DFT results

| compound | symmetry | system | experiment | method | remark | result |
|---|---|---|---|---|---|---|
| Al4AsP3 | P3m1 | - | - | PET-OMat-S (machine-learned potential) | - | VRH shear modulus G 44.41 GPa; VRH Young's modulus 111.8 GPa; c11 141.9 GPa; c12 53.31 GPa; c13 35.85 GPa; c33 160.7 GPa |
| TiCu | Pmma | - | TiCu (P4/nmm): formation enthalpy -22.25 kJ/mol (calorimetry) | HSE06 | doubtful: it relaxed to a cell whose proportions differ from the given one's by over 8% | E_f -0.07 eV/atom |
| Nb2RuCo | P4/mmm | - | - | r²SCAN | - | frequency of the lowest Γ-point optical mode (negative values denote imaginary frequencies) 108.7 cm-1 |
| ScZrSnN | P-6m2 | in the ScTiSnN lattice | - | HSE06 | - | theoretical band gap 0.00 eV |
| Sb2Se2Te | R3m | - | - | HISS | - | theoretical minimum direct band gap 0.684 eV |
| NiIr5 | P-6m2 | - | - | r²SCAN | - | cell volume per atom 13.7 Å³ per atom |
| ordered Mg0.5Hg0.5Te0.25Se0.75 | Fmm2 | - | - | PET-MAD-S 1.6 (machine-learned potential) | - | bulk elastic modulus 44 GPa |
| Sr2YAlAg2Se6 | Cm | - | - | r²SCAN | without LO-TO splitting | highest phonon wavenumber at q = 0 (without LO–TO splitting) 269 cm-1 |
| AuSb | Cmcm | - | - | PBEsol | - | cell volume per atom 24.3 Å³ per atom |
| B5N4Sb | I-4 | - | - | GFN1-xTB (tight binding) | - | CBM effective mass 1.87 m_e |
| Sr4AsBiO | I4mm | - | - | r²SCAN+D3(BJ)-ATM | - | frequency of the lowest Γ-point optical mode (negative values denote imaginary frequencies) 62.96 cm-1; average ε_∞ 7.350; zero-frequency electronic refractive index (directional average) 2.711 |
| RuRhZnSn | F-43m | - | - | r²SCAN+SOC | - | electronic DOS in a window of about ±0.2 eV centered on the Fermi energy 0.288 states/eV per atom; Fermi velocity averaged over the Fermi surface 7.787 10⁵ m/s |